DFT results

According to HSE06@PBE, Ga2TeSe in P-6m2 has a theoretical largest eigenvalue gap in the neighborhood of the Fermi level of 0.799 eV and a theoretical energy gap between occupied and unoccupied states of 0.799 eV. Experiment gives GaTe0.5Se0.5 (alloy, monoclinic, C2/m) a band gap of 1.8 eV (nanostructure, photoluminescence).
At the PBE level, BaSrZrTiO6 in Pmmm shows a volume per atom of 13.7 Å^3/atom.
At the RPBE level, a (100)-oriented FeB-type HfSi surface (6.9 Å film) shows a DOS near E_F (about ±0.2 eV) of 0.443 states/eV per atom.
According to CHGNet 0.3.0 (machine-learned potential), fcc Ru has a volume per atom of 14.0 Å^3/atom. In experiments on Ru (P63/mmc), the volume is 13.55 Å³/atom (diffraction).
According to PBE, orthorhombic ordered Mg₀.₂Cd₀.₈Te in Imm2, No. 44 has a lattice parameter along the a axis of 4.676 Å, a lattice parameter b of 23.34 Å, a unit-cell edge length c of 6.597 Å, a ρ of 5.128 g/cm^3, a mean nearest-neighbour (NN) spacing of 2.849 Å and a smallest interatomic separation of 2.821 Å.
At the WC level, a (001)-oriented cubic HfP surface in Fm3̄m, No. 225 (15.7 Å film) (remark: doubtful: it includes the strain energy of another functional's geometry) shows a surface energy γ of 0.93 J m⁻².
According to LDA, a (112̄0)-oriented rhombohedral CdHgSSe surface in R3m, No. 160 (6.4 Å film) has a valence band maximum below the vacuum level of 5.78 eV.
At the PET-OMat-S (machine-learned potential) level, orthorhombic RbKBaSr₅ in Amm2, No. 38 shows a S-wave velocity of the polycrystalline material of 1.266 km/s and a Debye temperature Θ_D from the average sound velocity of 106.8 K.